Calculated properties

According to r2SCAN, CdInGaSe2Te2 (space group C2, no. 5) has a m_h* (harmonic average over directions) of 0.296 m_0.
According to PBEsol, CoAuAgIn2 (space group P3m1, no. 156) has an incompressibility of 104 GPa.
According to PET-OMAD-S (machine-learned potential), SrIr2Si2 (space group I4/mmm) has an average volume per atom of 17.5 Å³ per atom.
According to PBEsol, WSi3O8 (space group Immm, no. 71) has a heat of formation of -2.38 eV atom⁻¹.
At the Stillinger-Weber (force field) level, ordered Cd0.2Zn0.8S (space group R3m, no. 160) shows a C44 of 24.91 GPa, a VRH Poisson's ratio of 0.336, a longitudinal acoustic velocity (polycrystalline average) of 5.265 km/s, a speed of sound (shear waves, polycrystal) of 2.617 km/s and a θ_D from elastic constants of 318.3 K.
According to PBEsol, Ba2NiZnAs2 (space group P-6m2) has an average volume per atom of 24.5 Å³ per atom.
According to r2SCAN, Be4CdTe5 (space group I-4m2) has a θ_D from elastic constants of 281.9 K.
According to HSE06, SrCa3Te2S2 (space group Cmmm, no. 65) (+1.5% (001) biaxial strain, out-of-plane dimension fixed) has a theoretical minimum direct band gap of 2.766 eV.
According to DD-r2SCANH, Al2Se5 (space group I4/m, no. 87) has a theoretical minimum direct band gap of 2.648 eV.
According to LDA, CuAl (space group P4/mmm, no. 123) has a lowest zone-centre optic mode frequency (negative when imaginary) of 237.8 cm⁻¹.
According to r2SCAN, ordered Sn0.5Ge0.5 (space group Pmna, no. 53) (uniaxial strain ε = +1% along [010]) has an average volume per atom of 28.8 Å³ per atom.
At the r2SCAN level, Al2TaC3 (space group P-3m1, no. 164) (+1% equibiaxial strain in (10-10)) shows a theoretical bandgap of 0.00 eV.
In the lab, unstrained MoP (P-6m2) shows a highest zone-centre phonon of 409 cm⁻¹ (single crystal, Raman at room temperature). According to HSE06, MoP (space group P-6m2) (-1.5% biaxial strain in the (11-20) plane) (remark: without LO-TO splitting) has a highest-frequency Γ mode without LO–TO splitting of 438 cm⁻¹.
According to r2SCAN, Mg2OS (space group Cm, no. 8) has a heat of formation of -2.15 eV atom⁻¹.
According to BEEF-vdW, BaSrNi2Si2 (space group Imma, no. 74) has an average volume per atom of 25.4 Å³ per atom.
At the LDA level, V5Al (space group Cmmm, no. 65) (at 20 GPa) shows an average volume per atom of 11.8 Å³ per atom.